DFT results

At the revTPSS level, TaV2MoSe6 (space group R3) (+2.25% biaxial strain in the (0001) plane) (remark: doubtful) shows a magnetization M of 0.30 Bohr magnetons per atom.
At the mBJ level, MnTiO3 (space group R3c) (-3% biaxial strain in the (0001) plane) shows a magnetization M of 0.00 Bohr magnetons per atom.
According to GGA-PBEsol, FeBC (space group #186) has a magnetization M of 0.88 Bohr magnetons per atom.
According to r²SCAN, Mn5NiSnGe (space group #38) ([001] axis strained uniaxially by -0.5%) has a magnetization M of 1.91 Bohr magnetons per atom.
At the GGA-PBE level, MnZnTe2 (space group #166) ([0001] axis strained uniaxially by +1.6%) shows a magnetization M of 0.94 Bohr magnetons per atom.
According to PBE+U, LiNiFeF6 (space group #150) has a magnetization M of 0.33 Bohr magnetons per atom.
At the GGA-PBEsol level, Sc2CrN2O2 (space group #187) shows a magnetization M of 0.19 Bohr magnetons per atom.
At the LDA level, MnAl (manganese aluminum) (space group #221) (using the MnRh cell parameters) shows a magnetization M of 0.91 Bohr magnetons per atom.
According to GGA-PBE, Fe3CoPd4Ni4 (space group #25) ((001) biaxial strain, ε = +1.6%) has a magnetization M of 1.20 Bohr magnetons per atom.
According to GGA-PBE, MnB2 (manganese diboride) (space group #191) (remark: not the ground state) has a magnetization M of 0.60 Bohr magnetons per atom. Experiment gives it a saturation moment per atom of 0.0633 μB (AlB2 type).
At the LDA level, Fe2Co3MnNi2 (space group #47) shows a magnetization M of 1.56 Bohr magnetons per atom.
At the GGA-PBE level, VO2 (vanadium(IV) oxide) (space group #14) shows a magnetization M of 0.33 Bohr magnetons per atom.
At the r²SCAN level, AgVS2O8 (space group #12) shows a magnetization M of 0.17 Bohr magnetons per atom.
At the r²SCAN level, AlB2-type holmium diboride shows a magnetization M of 1.32 Bohr magnetons per atom. As measured, it has a saturation moment per atom of 3.003 μB (single crystal, 2 K, SQUID magnetization at 5 T along the easy axis).
At the SCAN level, MnPtSe2 (space group #164) shows a magnetization M of 0.00 Bohr magnetons per atom.
At the WC level, PbFe2O4 (space group #9) shows a magnetization M of 0.00 Bohr magnetons per atom.